compound & space group & system & method & remark & result & measured \\
\hline
Co2PdSe4 & No. 2 & P-1 ordered phase & r²SCAN & - & atomic volume 17.6 A^3/atom & - \\
ZrAgGe2 & No. 129 & - & GGA-PBEsol & without LO-TO splitting & highest phonon wavenumber at q = 0 (without LO–TO splitting) 227 cm^-1 & - \\
yttrium monoaluminate & No. 62 & (100) in-plane biaxial strain of +3% & PET-OMat-S (machine-learned potential) & - & atomic volume 10.8 A^3/atom & unstrained YAlO3 (P63/mmc): volume 12.34 Å³/atom (diffraction) \\
Ag2CdGeS3Se & Cm & - & GGA-PBEsol & - & Hill-averaged shear modulus GH 16.89 GPa; Young's modulus (Voigt–Reuss–Hill average) 46.42 GPa; VRH Poisson's ratio 0.374; longitudinal wave speed cL in a polycrystal 4.026 km/s; transverse sound velocity vt of the polycrystalline aggregate 1.804 km/s & - \\
gamma-TiAl & P4/mmm & +3% shear strain between [110] and [001] & HSE03 & - & calculated VBM–CBM gap 0.00 eV & unstrained TiAl (phase not stated): band gap 0 eV (metallic, no gap) \\
PuZn2 & No. 227 & - & HSE & - & atomic volume 19.6 A^3/atom & volume 19.47 Å³/atom (diffraction) \\
Sc3SbIn2F14 & No. 44 & at a pressure of 20 GPa & TASK & - & calculated VBM–CBM gap 4.06 eV & - \\
LaPt2Ga2 & No. 129 & - & r²SCAN & - & calculated density 11.38 g/cm3; nearest-neighbor distance averaged over all atoms 2.678 angstrom; length of lattice vector a 4.330 angstrom; c-axis lattice parameter 10.40 angstrom; average distance from the Pt site to its first coordination shell 2.546 angstrom & - \\
KLiZnTe2 & No. 119 & - & r²SCAN & doubtful & harmonic mean of the directional hole effective masses 0.695 mₑ & - \\
ordered Rb0.5Cs0.5ScS2 & No. 187 & - & DD-RSH-CAM & - & calculated lowest direct band-gap energy E_dir 4.105 eV & - \\
Pb6SSe4Te & No. 156 & - & GGA-PBEsol & - & atomic volume 28.7 A^3/atom & - \\
trilithium tantalate & No. 113 & - & PET-OMat-S (machine-learned potential) & - & atomic volume 9.9 A^3/atom & Li3TaO4 (C2/c): volume 9.43 Å³/atom (293 K, diffraction) \\